Computed values

Q: What does PBE+D3(BJ) give for Cd6S5Se (P3m1)?
A: The computed band gap is 0.74 eV.

Task: estimate the r2SCAN result for NbVO4 (Pc) (+1.6% equibiaxial strain in (001)).
Answer: magnetic moment 0.33 μB per atom

Task: estimate the PBEsol result for MnCdAu2Cl6 (R3).
Answer: largest spin moment on one atom 4.394 μB

Task: estimate the LDA result for a sheet of SnZrS2Se2 (remark: doubtful).
Answer: work function 6.17 eV

Q: What does PBE give for BiInS2 (P-6m2) (under an applied pressure of 1.5 GPa)?
A: The volume is 29.0 Å³ per atom.

Task: estimate the HSE06@PBE result for ordered Mg0.5Zn0.5Te (P-4m2) (+1% equibiaxial strain in (001)).
Answer: computed band gap 2.34 eV

Q: What does PBEsol give for B2Al3P4As (R3m)?
A: The formation energy is -0.17 eV per atom.

Task: estimate the PBE0 result for SnSi9 (I-4m2) (+1% uniaxial strain along [001]).
Answer: computed band gap 1.54 eV

Q: What does PBEsol give for inverse perovskite AlTi3N (uniaxial ε_[110] = +3%, ε_⊥ = 0)?
A: The uniaxial stress, positive in tension is 6.018 GPa.

Q: What does PBEsol give for Hg2Ta (Cmmm)?
A: The density of states within about 0.2 eV of the Fermi level is 0.432 states/eV per atom.

Task: estimate the PBE result for Ni8Ta6Be15 (Fm-3m).
Answer: volume 10.5 Å³ per atom

Task: estimate the CHGNet 0.3.0 (machine-learned potential) result for calcite-type ScBO3 (-2% equibiaxial strain in (11-20)).
Answer: volume 10.1 Å³ per atom
Experimentally, unstrained ScBO3 (R-3c) has a volume of 9.93 Å³/atom (diffraction).

Task: estimate the PBEsol result for TiNbCo4 (F-43m) (+2.4% biaxial strain in the (111) plane).
Answer: magnetic moment 0.23 μB per atom

Q: What does PBE give for AlPrO2S (P4/mmm)?
A: The volume is 13.9 Å³ per atom.

Q: What does PBE+D3(BJ) give for ordered MoS1.75Se0.25 (Cm) (+1.6% equibiaxial strain in (100))?
A: The computed band gap is 0.61 eV.

Task: estimate the PET-OMat-S (machine-learned potential) result for MgZn5Se3Te3 (P3m1) (remark: without LO-TO splitting).
Answer: highest zone-center phonon 270 cm⁻¹